First-principles data

* CdZnSnSe4 in I-4, substitutional antimony on the tin site, 1 in 5: rev-vdW-DF2 (remark: doubtful: the moment doesn't fit the electron count, so bands are partly filled on this k-mesh) calculated maximum gap around the Fermi energy 0.504 eV, calculated ε(lowest unoccupied) − ε(highest occupied) 0.000 eV
* In2Al2As3Sb in Pmm2, substitutional phosphorus on the arsenic site (site 3 of 3), 1 in 12: HSEsol calculated maximum gap around the Fermi energy 0.967 eV, calculated ε(lowest unoccupied) − ε(highest occupied) 0.967 eV
* YAgW2O8 in C2/m, neutral tungsten-site vacancy (4-fold site), 24-atom cell: GGA-PBEsol (remark: doubtful) calculated maximum gap around the Fermi energy 1.972 eV
* MnCO3 in P2/c, neutral C vacancy, 40-atom cell: HSE (remark: not the ground state) calculated maximum gap around the Fermi energy 1.111 eV, calculated ε(lowest unoccupied) − ε(highest occupied) 0.175 eV, total spin moment per cell 36 μB, maximum atom-resolved spin moment 4.495 μB
* CuZnP2O7 in C2: HSEsol (remark: doubtful) calculated maximum gap around the Fermi energy 3.373 eV
* RbLiCrO4 in P31c, substitutional fluorine on the oxygen site (5-fold site), 4.17% F: r²SCAN (remark: doubtful: the run may have ended in a false, metastable or unconverged electronic or spin state) calculated maximum gap around the Fermi energy 2.681 eV, calculated ε(lowest unoccupied) − ε(highest occupied) 0.000 eV
* K3NaMo2O8 in P-3m1, neutral fluorine at an interstitial site, 42-atom cell: r2SCANh calculated maximum gap around the Fermi energy 2.767 eV, calculated ε(lowest unoccupied) − ε(highest occupied) 2.767 eV, total spin moment per cell 1 μB, maximum atom-resolved spin moment 0.717 μB
* Ag2ZnAlF7 weberite, substitutional mercury on the silver site (8-fold site), 1 in 8: B3PW91 (remark: doubtful) calculated maximum gap around the Fermi energy 1.410 eV
* Pb3SnSeTe3 in Pmm2, neutral tellurium antisite on the selenium site, 32-atom cell: DD-PBE0 calculated maximum gap around the Fermi energy 0.424 eV, calculated ε(lowest unoccupied) − ε(highest occupied) 0.424 eV
* Ag2HgGeS4 in I-42m, substitutional selenium on the sulfur site, 1 in 16: RS-DDH+SOC calculated maximum gap around the Fermi energy 1.040 eV, calculated ε(lowest unoccupied) − ε(highest occupied) 1.040 eV
* InAl3P2Sb2 in Cmm2, substitutional selenium on the antimony site, 1 in 8: HSE calculated maximum gap around the Fermi energy 0.798 eV, calculated ε(lowest unoccupied) − ε(highest occupied) 0.000 eV
* orthorhombic perovskite ZnGeO3, substitutional tin on the zinc site, 1 in 8: HSE calculated maximum gap around the Fermi energy 2.489 eV, calculated ε(lowest unoccupied) − ε(highest occupied) 1.060 eV
* Rb2CdPb in Cmcm: r2SCAN+rVV10 calculated maximum gap around the Fermi energy 0.234 eV, calculated ε(lowest unoccupied) − ε(highest occupied) 0.234 eV
* BaPbHf2O6 in Pmm2: HSEsol calculated maximum gap around the Fermi energy 4.800 eV, calculated ε(lowest unoccupied) − ε(highest occupied) 4.800 eV
* Ga2AlN3 in C2221: evGW@r2SCAN calculated maximum gap around the Fermi energy 4.255 eV, calculated ε(lowest unoccupied) − ε(highest occupied) 4.255 eV [observed: Ga2AlN3 (alloy, P63mc): band gap = 4.09 eV (film, photoluminescence peak)]
* Hf2TiSiO8 in Cmm2, neutral oxygen-site vacancy (site 3 of 4), 24-atom cell: r²SCAN calculated maximum gap around the Fermi energy 1.891 eV, calculated ε(lowest unoccupied) − ε(highest occupied) 0.472 eV
* CsCuBi2S4 in Cmcm: DD-RSH-CAM calculated maximum gap around the Fermi energy 1.281 eV, calculated ε(lowest unoccupied) − ε(highest occupied) 1.281 eV
* xilingolite (Pb3Bi2S6): r2SCAN+rVV10 calculated maximum gap around the Fermi energy 0.756 eV, calculated ε(lowest unoccupied) − ε(highest occupied) 0.756 eV
* Al8PAs5Sb2 in Cm: r2SCAN+D3(BJ) calculated maximum gap around the Fermi energy 0.797 eV, calculated ε(lowest unoccupied) − ε(highest occupied) 0.797 eV
* In2Ga2AlSb5 in I-4m2, substitutional silicon on the gallium site, 1 in 6: r²SCAN calculated maximum gap around the Fermi energy 0.283 eV, calculated ε(lowest unoccupied) − ε(highest occupied) 0.000 eV
* M'-type GdTaO4, substitutional cadmium on the gadolinium site, 1 in 4: GGA-PBEsol calculated maximum gap around the Fermi energy 3.347 eV, calculated ε(lowest unoccupied) − ε(highest occupied) 0.000 eV
* SiO2 in P1, substitutional gold on the silicon site (site 2 of 4), 1 in 8: DD-RSH-CAM (remark: doubtful) calculated maximum gap around the Fermi energy 7.021 eV [observed: undoped SiO2 (amorphous): band gap = 8.9 eV (approximate)]
* La2ZnCrO6 in R-3, neutral lanthanum-site vacancy, 40-atom cell: HSE (remark: doubtful) calculated maximum gap around the Fermi energy 1.727 eV
* Pb5SSe4 in I4/m, substitutional antimony on the lead site (next to 2 S and 4 Se), 1 in 15: HSE calculated maximum gap around the Fermi energy 0.630 eV, calculated ε(lowest unoccupied) − ε(highest occupied) 0.000 eV
* 3R beta-CuCNS: HSE calculated maximum gap around the Fermi energy 3.418 eV, calculated ε(lowest unoccupied) − ε(highest occupied) 3.418 eV [observed: optical gap = 3.6 eV (β, p-type, absorption edge at 345 nm, diffuse reflectance)]
* InAs, substitutional titanium on the indium site, 1 in 16: HSE calculated maximum gap around the Fermi energy 0.373 eV, calculated ε(lowest unoccupied) − ε(highest occupied) 0.308 eV, total spin moment per cell 1 μB, maximum atom-resolved spin moment 0.880 μB [observed: undoped InAs (zinc blende, F-43m): band gap = 0.42 eV]
* BaO2 in Cmce, substitutional sulfur on the oxygen site (site 1 of 2), 1 in 16: HSE calculated maximum gap around the Fermi energy 4.149 eV, calculated ε(lowest unoccupied) − ε(highest occupied) 4.149 eV
* Ni2GeO4 in Fd-3m, Rh substituting for Ge, 1 in 4: r²SCAN calculated maximum gap around the Fermi energy 0.363 eV, calculated ε(lowest unoccupied) − ε(highest occupied) 0.183 eV
* CuGaSnSe4 in I-4, neutral copper antisite on the gallium site, 35-atom cell: r²SCAN calculated maximum gap around the Fermi energy 0.672 eV, calculated ε(lowest unoccupied) − ε(highest occupied) 0.000 eV [observed: undoped CuGaSnSe4 (tetragonal): band gap = 1.42 eV]
* Cd3Zn4S7 in Cm, neutral zinc-site vacancy (site 4 of 4), 28-atom cell: HSE calculated maximum gap around the Fermi energy 2.483 eV, calculated ε(lowest unoccupied) − ε(highest occupied) 0.000 eV
* HfZrO4 in I41md, neutral O vacancy (site 1 of 5), 24-atom cell: GW (G0W0 from HSE06) calculated maximum gap around the Fermi energy 2.888 eV, calculated ε(lowest unoccupied) − ε(highest occupied) 2.728 eV
* perovskite YTiO3 in Pnma, substitutional sulfur on the oxygen site (4-fold site), 1 in 24: HSE12s (remark: doubtful) calculated maximum gap around the Fermi energy 2.817 eV [observed: undoped YTiO3 (perovskite, Pnma): band gap = 1.0 eV (Mott insulator)]